Calculated properties

Hg3CdRh2 [Cmmm], +1.5% uniaxial strain along [010]
functional: PET-OMat-S (machine-learned potential)
remark: without LO-TO splitting
highest Γ-point phonon frequency: 153 1/cm

InRh2Ba [R-3m]
functional: PBEsol
resistivity ρ at 300 K: 49.5 uOhm cm

FeCoScGe2 [I-4m2], -2.25% biaxial strain in the (001) plane
functional: MACE-MPA-0 (machine-learned potential)
volume: 14.6 A^3/atom

AlInPt2Cd4 [P-6m2]
functional: LDA
volume: 18.6 A^3/atom

Ca3SnS4 [P4/mmm]
functional: LDA
Debye temperature from elastic constants: 402.6 K

Zn3Ni2Co [P4/mmm]
functional: PET-OMat-S (machine-learned potential)
volume: 12.0 A^3/atom

YLi2O6I [R-3], at 4 GPa
functional: r2SCAN
lowest optical phonon frequency at Γ (imaginary shown as negative): 165.2 1/cm
relative permittivity εr (electronic contribution, averaged over directions): 3.403
directionally averaged long-wavelength refractive index: 1.845
extraordinary minus ordinary refractive index: 0.028

TiHf2Mg [P4/mmm]
functional: PBEsol
remark: without LO-TO splitting
highest Γ-point phonon frequency: 244 1/cm

In2SeMoO8 [Cmmm]
functional: MACE-MPA-0 (machine-learned potential)
remark: without LO-TO splitting
highest Γ-point phonon frequency: 760 1/cm

vacancy-ordered double perovskite cesium hexabromotellurate
functional: PBEsol
effective mass of electrons: 0.39 mₑ

Cs3PS3 [R3m], +1.5% uniaxial strain along [1-100], other dimensions held
functional: PBEsol
static dielectric constant κ: 9.7

Au2BaP4 [Fddd], -1% biaxial strain in the (010) plane
functional: N12
volume: 22.3 A^3/atom
experiment: unstrained Au2BaP4 (Fddd): volume 22.54 Å³/atom (293 K, diffraction)

Al2InP2As [P3m1], +1.5% biaxial strain in the (10-10) plane
functional: r2SCAN
lattice parameter c: 10.04 angstrom
crystal density: 3.618 g/cm^3
average nearest-neighbor distance ⟨dNN⟩: 2.445 angstrom
shortest bond length from As to its first coordination sphere: 2.462 angstrom
longest As bond length in the first coordination shell: 2.567 angstrom
εzz (z normal to the (10-10) plane): -0.981 %

RaAu2Br6 [Immm]
functional: r2SCAN
remark: without LO-TO splitting
highest Γ-point phonon frequency: 232 1/cm

cubic Laves phase Co2Nb
functional: HSE06
lowest optical phonon frequency at Γ (imaginary shown as negative): -98.83 1/cm

Hf3TiIn [Imm2], +3% uniaxial strain along [100], other dimensions held
functional: LDA
average DOS within approximately ±0.2 eV of the Fermi level: 1.083 states/eV per atom
elastic strain energy: 7.369 meV atom⁻¹
axial stress under uniaxial loading (tensile positive): 4.382 GPa

Au2HfMgSi2 [P-6m2]
functional: MACE-MPA-0 (machine-learned potential)
bulk modulus: 107 GPa

Sr2CdBi2 [Cmc21], on the lattice of Sr2MgBi2
functional: r2SCAN+SOC
theoretical energy band gap: 0.00 eV

BaRbP [P63/mmc]
functional: PBEsol
second-order elastic constant C13: 15.66 GPa
second-order elastic constant C33: 45.95 GPa
second-order elastic constant C44: 25.72 GPa
νH: 0.234
aggregate compressional wave velocity VP: 3.557 km/s
aggregate shear-wave velocity VS: 2.096 km/s

Al5P2As2Sb [R3m]
functional: r2SCAN
volume: 23.1 A^3/atom

Al3Ti2Hf2 [P6/mmm]
functional: PET-OMat-S (machine-learned potential)
lowest optical phonon frequency at Γ (imaginary shown as negative): 89.87 1/cm

FeCeGe3 [I4mm], +2% uniaxial strain along [001]
functional: rSCAN
theoretical energy band gap: 0.00 eV
experiment: unstrained FeCeGe3 (BaNiSn3 type, I4mm): band gap 0 eV (a metal, no gap)

gray elemental selenium, +3% uniaxial strain along [0001]
functional: r2SCAN+D3(BJ)
volume: 26.8 A^3/atom
experiment: unstrained Se (P3221): volume 27.10 Å³/atom (diffraction)

K2PbGeBr6 [R3], at 3 GPa
functional: PBEsol
volume: 30.3 A^3/atom